Simulation summary

Formula & Space group & Case & Method & Remark & Electron affinity χ [eV] & experimental value \\
\hline
NaNbO$_{3}$ & R3c & (11$\bar{2}$0)-oriented surface, 10.8 Å slab & LDA & - & 4.3 & - \\
monoclinic Cu$_{2}$GeS$_{3}$ & - & (010)-oriented surface, 16.7 Å slab & r²SCAN & - & 4.6 & - \\
Ge & - & (111)-oriented surface, 16.4 Å layer with hydrogen surface passivation & LDA & - & 3.4 & - \\
monoclinic ZrO$_{2}$ & - & (001)-oriented surface, 8.0 Å slab & PBE & - & 3.2 & ZrO2 (phase not stated): electron affinity 2.07 eV \\
ordered In$_{0.8}$Ga$_{0.2}$P$_{0.6}$As$_{0.4}$ & R3m & (11$\bar{2}$0)-oriented surface, 8.3 Å slab & PBEsol & - & 4.0 & - \\
polar orthorhombic HfO$_{2}$ & Pca2$_{1}$ & (100)-oriented surface, 10.4 Å slab & HSEsol & doubtful: the cells may differ in a second way, such as a distortion that only some of them made, so their differences needn't come from the stated change & 2.7 & HfO2 (phase not stated): electron affinity 2.7 eV \\
InSe & Pnnm & (001) surface, 8.3 Å film & PBEsol & - & 4.2 & InSe (layered, R3m): electron affinity 4.45 eV (few layers) \\
PbI$_{2}$ & P6$_{3}$mc & 2D slab, number of layers: 1 & HSE06@PBE & - & 3.5 & - \\